Computed values

| Compound | Space group | Case | Theory | Remark | Result | experiment |
|---|---|---|---|---|---|---|
| cubic SnSrO3 | #221 | - | DFT-PBE | - | shear modulus (Hill average) 87.72 GPa; Young's modulus (Hill average) 218.2 GPa; elastic constant C11 275.3 GPa; elastic constant C12 75.19 GPa; elastic constant C44 80.34 GPa | - |
| Pb2Mg3As2O2 | I4/mmm | - | DFT-PBEsol | - | shear modulus (Hill average) 42.75 GPa; Young's modulus (Hill average) 106.3 GPa; elastic constant C11 137.7 GPa; elastic constant C12 65.41 GPa; elastic constant C13 39.28 GPa; elastic constant C33 86.54 GPa | - |
| MnTa3S6 | #193 | - | MACE-MPA-0 (machine-learned potential) | - | shear modulus (Hill average) 51.94 GPa; Young's modulus (Hill average) 115.9 GPa; elastic constant C11 172.2 GPa; elastic constant C12 52.42 GPa; elastic constant C13 -6.10 GPa; elastic constant C33 81.28 GPa | - |
| face-centered cubic Ir | - | - | GFN1-xTB (tight binding) | - | shear modulus (Hill average) 109.4 GPa; Young's modulus (Hill average) 280.0 GPa; elastic constant C11 350.1 GPa; elastic constant C12 142.5 GPa; elastic constant C44 113.3 GPa; Poisson's ratio (Hill average) 0.280 | shear modulus 217 GPa, Young's modulus 538 GPa (fcc), C11 590 GPa (fcc), C12 252 GPa (0 K), C44 263 GPa (fcc), Poisson's ratio 0.26 |
| In4Se3S | #156 | - | r2SCAN+D3(BJ) | - | shear modulus (Hill average) 16.25 GPa; Young's modulus (Hill average) 41.05 GPa; elastic constant C11 74.33 GPa; elastic constant C12 25.69 GPa; elastic constant C13 12.51 GPa | - |
| AuCs2PCl6 | #123 | - | PET-MAD-S 1.6 (machine-learned potential) | - | shear modulus (Hill average) 14.88 GPa; Young's modulus (Hill average) 37.94 GPa; elastic constant C11 68.49 GPa; elastic constant C12 27.59 GPa; elastic constant C13 13.35 GPa; elastic constant C33 31.72 GPa | - |
| Sn2AlGaMn2 | #99 | - | MACE-MPA-0 (machine-learned potential) | - | shear modulus (Hill average) 39.10 GPa; Young's modulus (Hill average) 97.97 GPa; elastic constant C11 116.9 GPa; elastic constant C12 24.55 GPa; elastic constant C13 45.15 GPa; elastic constant C33 138.8 GPa | - |
| Ni6MnV | #25 | - | SevenNet-0 (machine-learned potential) | - | shear modulus (Hill average) 65.08 GPa; Young's modulus (Hill average) 174.9 GPa | - |
| GaIn2ScO6 | #148 | R-3 site ordering, fraction of unlike pairs = 100% | SevenNet-0+D3(BJ) (machine-learned potential) | - | shear modulus (Hill average) 61.40 GPa; Young's modulus (Hill average) 164.5 GPa; highest zone-centre vibration of the computed cell 630.5 cm⁻¹; energy relative to the R3 order 4.012 meV/atom; Poisson's ratio (Hill average) 0.340; longitudinal speed of sound in a polycrystal 6.425 km/s | - |
| Sn2Os2Ho | #139 | - | MACE-MPA-0 (machine-learned potential) | - | shear modulus (Hill average) 35.60 GPa; Young's modulus (Hill average) 98.42 GPa; elastic constant C11 153.3 GPa; elastic constant C12 113.6 GPa; elastic constant C13 133.5 GPa; elastic constant C33 236.8 GPa | - |
| Ga2Fe3Cr3 | #38 | - | SevenNet-l3i5 (machine-learned potential) | doubtful: it relaxed to a cell whose proportions differ from the given one's by over 8% | shear modulus (Hill average) 38.37 GPa; Young's modulus (Hill average) 107.1 GPa | - |
| InSbAl2As4 | #6 | - | PET-MAD-S 1.6 (machine-learned potential) | - | shear modulus (Hill average) 15.74 GPa; Young's modulus (Hill average) 42.71 GPa | - |
| Al4AsSb3 | #156 | - | PET-MAD-S 1.6 (machine-learned potential) | - | shear modulus (Hill average) 29.70 GPa; Young's modulus (Hill average) 75.52 GPa; elastic constant C11 97.09 GPa; elastic constant C12 37.72 GPa; elastic constant C13 27.40 GPa; elastic constant C33 116.8 GPa | - |
| ZnCdGe2O6 | #146 | - | MACE-MPA-0 (machine-learned potential) | - | shear modulus (Hill average) 42.87 GPa; Young's modulus (Hill average) 112.1 GPa; elastic constant C11 277.8 GPa; elastic constant C12 116.2 GPa; elastic constant C13 28.91 GPa; elastic constant C33 106.3 GPa | - |
| Al4PAs2Sb | #6 | - | PET-OMAD-S (machine-learned potential) | - | shear modulus (Hill average) 33.96 GPa; Young's modulus (Hill average) 86.87 GPa | - |
| TiSiC2 | R3m | - | MACE-MPA-0 (machine-learned potential) | - | shear modulus (Hill average) 59.42 GPa; Young's modulus (Hill average) 158.4 GPa; elastic constant C11 285.8 GPa; elastic constant C12 155.2 GPa; elastic constant C13 85.35 GPa; elastic constant C33 230.1 GPa | - |